Sr16Fe16O43 [No. 2]
functional: r²SCAN+U
cell volume per atom: 12.6 Å^3/atom

Ba2NdIrO6 [No. 225]
functional: r2SCAN
cell volume per atom: 15.5 Å^3/atom

Ba3Sb4 [No. 43]
functional: r²SCAN+rVV10
cell volume per atom: 39.5 Å^3/atom

monoclinic Rb2KInF6
functional: r2SCAN
cell volume per atom: 18.8 Å^3/atom
measured: volume 18.60 Å³/atom (143 K, diffraction)

Rh5Sn3 [No. 55]
functional: r2SCAN
cell volume per atom: 16.0 Å^3/atom

Y6O [No. 62]
functional: r2SCAN
cell volume per atom: 27.9 Å^3/atom

Ca4Sb2Te [No. 122]
functional: r²SCAN+rVV10
cell volume per atom: 30.0 Å^3/atom

LaMnGaO5 [No. 55]
functional: r²SCAN+U
cell volume per atom: 11.9 Å^3/atom

Ag5Ga7 [No. 12]
functional: r2SCAN
cell volume per atom: 18.3 Å^3/atom

Nb3Rh3Pd2 [No. 47]
functional: r2SCAN
cell volume per atom: 15.3 Å^3/atom

ZrCrSi [No. 129]
functional: r2SCAN
cell volume per atom: 16.6 Å^3/atom

Pb2CoNpO8 [No. 65]
functional: r²SCAN+U
cell volume per atom: 13.5 Å^3/atom

YPtSi [No. 187]
functional: r2SCAN
cell volume per atom: 19.9 Å^3/atom

ordered In0.5Al0.5Sb [No. 115]
functional: r²SCAN+rVV10
cell volume per atom: 31.8 Å^3/atom

K4NpPu3O12 [No. 12]
functional: r2SCAN
cell volume per atom: 15.6 Å^3/atom

BaZn2H6 [C2/m]
functional: r2SCAN
cell volume per atom: 12.5 Å^3/atom